Calculated properties

[PET-OMAD-S (machine-learned potential)] Ge3Mg4Sr [No. 123] (remark: without LO-TO splitting): top zone-centre optical mode = 281 cm-1
[r2SCAN] CdMgS3Zn [No. 160], +2% uniaxial strain along [11-20], other dimensions held (remark: without LO-TO splitting): top zone-centre optical mode = 355 cm-1
[r2SCAN] CuIrZr4 [No. 65] (remark: without LO-TO splitting): top zone-centre optical mode = 231 cm-1
[SevenNet-l3i5+D3(BJ) (machine-learned potential)] 3R-CCl2Lu2, at 3 GPa (remark: without LO-TO splitting): top zone-centre optical mode = 463 cm-1
[r2SCAN] Cs2MgH4 [I4/mmm], +1.6% uniaxial strain along [100], other dimensions held (remark: without LO-TO splitting): top zone-centre optical mode = 1051 cm-1
[r²SCAN+rVV10] PdPtSe4 [No. 14], +4.5% biaxial strain in the (001) plane (remark: without LO-TO splitting): top zone-centre optical mode = 245 cm-1
[PET-OMat-S (machine-learned potential)] Mg2Ni3Si [R-3m] (remark: without LO-TO splitting): top zone-centre optical mode = 422 cm-1
[SevenNet-0 (machine-learned potential)] LiMgN3O6 [No. 160] (remark: without LO-TO splitting): top zone-centre optical mode = 1366 cm-1
[r2SCAN] CrNb6 [No. 12] (remark: without LO-TO splitting): top zone-centre optical mode = 231 cm-1
[PBEsol] Ti2HgI2Br2 [C2/m] (remark: without LO-TO splitting): top zone-centre optical mode = 302 cm-1
[CHGNet 0.3.0 (machine-learned potential)] Ba2SrLa3Ca6 [I4mm], +3% biaxial strain in the (110) plane, other dimensions held (remark: without LO-TO splitting): top zone-centre optical mode = 119 cm-1
[PET-MAD-S 1.6 (machine-learned potential)] GeNbY [No. 129] (remark: without LO-TO splitting): top zone-centre optical mode = 223 cm-1
[LDA] hexagonal MoP, +3.6% shear strain between [11-20] and [0001] (remark: without LO-TO splitting): top zone-centre optical mode = 447 cm-1 [experimental value: unstrained MoP (P-6m2): highest zone-centre phonon 409 cm⁻¹ (single crystal, Raman at room temperature)]
[PET-OMat-S (machine-learned potential)] Be2Pb5S4Se3 [No. 160] (remark: doubtful: it relaxed to a cell whose proportions differ from the given one's by over 8%; without LO-TO splitting): top zone-centre optical mode = 441 cm-1
[PBEsol] BaHfSb2O8 [C2/m] (remark: without LO-TO splitting): top zone-centre optical mode = 833 cm-1
[LDA] HgKNaTe2 [No. 119] (remark: without LO-TO splitting): top zone-centre optical mode = 207 cm-1